{"formula": "RbCaSbI6", "sg": "P312, no. 149", "case": "+1.5% biaxial strain in the (0001) plane, other dimensions held", "xc": "HSE", "computed band gap [eV]": 3.27}
{"formula": "MgScSi2", "sg": "P4/mmm, no. 123", "case": "on the lattice of MgScGe2", "xc": "MS-B86bl", "computed band gap [eV]": 0.00}
{"formula": "ScNi4Ga", "sg": "Cmmm, no. 65", "xc": "LDA", "computed band gap [eV]": 0.00}
{"formula": "KAlSbH", "sg": "R3m, no. 160", "case": "-2% biaxial strain in the (0001) plane", "xc": "r²SCAN", "computed band gap [eV]": 1.96}
{"formula": "Be2ZnHgS4", "sg": "P-42m, no. 111", "case": "-0.5% biaxial strain in the (001) plane", "xc": "HSE", "computed band gap [eV]": 2.96}
{"formula": "EuMgZnAl", "sg": "F-43m, no. 216", "case": "at 1.5 GPa", "xc": "PBEsol+SOC", "computed band gap [eV]": 0.00}
{"formula": "Al6NP5", "sg": "Pmm2, no. 25", "xc": "LDA", "computed band gap [eV]": 0.34}
{"formula": "Ti5Ru", "sg": "Cmmm, no. 65", "case": "+3% uniaxial strain along [100]", "xc": "HSE", "computed band gap [eV]": 0.00}
{"formula": "LiGaS2", "sg": "I-42d", "xc": "WC", "computed band gap [eV]": 2.88, "observed": "LiGaS2 (orthorhombic Pna21): band gap 4.15 eV (single crystal, optical absorption)"}
{"formula": "AlSe", "sg": "R3m, no. 160", "xc": "rev-vdW-DF2", "computed band gap [eV]": 1.19}
{"formula": "Be2PdO4", "sg": "Cmmm, no. 65", "xc": "HSE", "computed band gap [eV]": 3.47}
{"formula": "Hf3TiS8", "sg": "C2/m", "xc": "vdW-DF-cx", "computed band gap [eV]": 0.15}